Fe1 O12 P4 (C2/c) by r²SCAN+U -> average volume per atom 13.2 A^3/atom
C21H21OP (R3) by r²SCAN+rVV10 -> average volume per atom 9.4 A^3/atom; vs experiment: volume = 9.99 Å³/atom (293 K, diffraction)
F3 Fe5 O7 (Pmn21) by r²SCAN+U -> average volume per atom 10.6 A^3/atom
Al2 Ca1 Pt1 (R3m) by r2SCAN -> average volume per atom 21.4 A^3/atom
Ba4 O5 Pb1 (I4) by r2SCAN -> average volume per atom 20.6 A^3/atom
ZrPdZn2 (F-43m) by r2SCAN -> average volume per atom 16.1 A^3/atom
Au2 Ba6 P1 Pt1 (R3) by r2SCAN -> average volume per atom 42.4 A^3/atom
cubic perovskite TlMnCl3 (Pm-3m) by r²SCAN+U+rVV10 -> average volume per atom 24.8 A^3/atom
Fe5Al6 (Immm) by r2SCAN -> average volume per atom 13.3 A^3/atom
Au1 Ca6 Zn5 (Cmmm) by r2SCAN -> average volume per atom 24.2 A^3/atom
Bi2 P1 Pd3 (Cmcm) by r2SCAN -> average volume per atom 20.9 A^3/atom
Bi2 Ta1 Ti8 (C2/m) by r2SCAN -> average volume per atom 18.6 A^3/atom
Ba2 Fe1 O4 (Pnma) by r²SCAN+U -> average volume per atom 16.8 A^3/atom
Pt2 Ru1 V1 (P4/mmm) by r2SCAN -> average volume per atom 14.2 A^3/atom
Au4 In4 Sr1 (P42/nmc) by r2SCAN -> average volume per atom 24.2 A^3/atom
Bi1 F1 K4 (Cmcm) by r²SCAN+rVV10 -> average volume per atom 33.2 A^3/atom